First-principles data

compound & symmetry & case & method & remark & result & measured \\
\hline
monoclinic CdCa$_4$SrSe$_6$ & C2/m & - & mBJ & - & calculated energy band gap 3.04 eV & - \\
orthorhombic FeNb$_5$ & Cmmm & - & MACE-MPA-0 (machine-learned potential) & - & V/N 17.1 Å3/atom & - \\
monoclinic SnSeS & P2/m & - & DD-RSH-CAM & - & calculated minimum direct band gap 1.923 eV & - \\
hexagonal Ni$_2$Si$_3$ & P6$_3$/mmc & - & LDA & - & V/N 12.6 Å3/atom & - \\
monoclinic GaAl$_3$In$_2$As$_4$P$_2$ & Cm & - & HSE06 & - & calculated energy band gap 1.38 eV & - \\
tetragonal AlGa$_2$AsSb$_2$ & I$\bar{4}$m2 & uniaxially strained by -2% along [110] & PBEsol & - & V/N 21.1 Å3/atom & - \\
rhombohedral Al$_2$B$_5$N$_6$P & R3m & (0001)-plane biaxial strain: +3%, cell clamped out of plane & PET-OMat-S (machine-learned potential) & - & strain-induced change in total energy 24.50 meV atom⁻¹; average in-plane stress (tensile positive) 15.31 GPa & - \\
trigonal RuTi$_2$NbN$_4$ & P3m1 & - & PBEsol & - & density of states within about 0.2 eV of the Fermi energy 0.668 states/eV per atom; VRH shear modulus G 162.0 GPa; Hill-averaged Young's modulus 413.4 GPa; elastic stiffness coefficient c$_{11}$ 478.8 GPa; elastic stiffness coefficient c$_{12}$ 208.3 GPa; elastic stiffness coefficient c$_{13}$ 179.1 GPa & - \\
monoclinic ordered SrLuCuSe$_{0.5}$S$_{2.5}$ & Cm & - & PBEsol & - & electron effective mass m* 0.59 m0 & - \\
trigonal ZrHf$_2$Se$_4$Te$_2$ & P3m1 & - & HSE12 & doubtful & calculated energy band gap 0.23 eV & - \\
cubic AlLa & Pm$\bar{3}$m & at the lattice parameters of YAl & HSEsol & - & calculated energy band gap 0.00 eV & unstrained AlLa (Cmcm): band gap 0 eV (a metal, no gap) \\
orthorhombic GaB$_4$N$_3$P$_2$ & Imm2 & - & HSE06 & - & calculated energy band gap 1.80 eV & - \\
monoclinic SnHfCa$_2$O$_6$ & C2/m & at the lattice parameters of Sr$_2$HfSnO$_6$ & LDA & - & calculated minimum direct band gap 3.699 eV & - \\
MgZrNi2 & P4/mmm & - & GAM & - & elastic stiffness coefficient c$_{13}$ 67.88 GPa; elastic stiffness coefficient c$_{33}$ 146.1 GPa; elastic stiffness coefficient c$_{44}$ 52.96 GPa; Drude plasma energy ħω_p averaged over directions 5.046 eV; ab-plane unscreened plasma frequency 4.955 eV; ω$_p$ ∥ c 5.224 eV & - \\
monoclinic GaAgMgSe$_3$ & Cm & - & PBEsol & - & heat of formation -0.65 eV atom⁻¹ & - \\
trigonal GaIn$_2$AgF$_6$ & P$\bar{3}$m1 & - & PET-MAD-S 1.6 (machine-learned potential) & - & VRH shear modulus G 5.27 GPa; Hill-averaged Young's modulus 12.96 GPa; elastic stiffness coefficient c$_{11}$ 11.08 GPa; elastic stiffness coefficient c$_{12}$ 0.22 GPa; elastic stiffness coefficient c$_{13}$ 0.98 GPa; elastic stiffness coefficient c$_{33}$ 68.97 GPa & - \\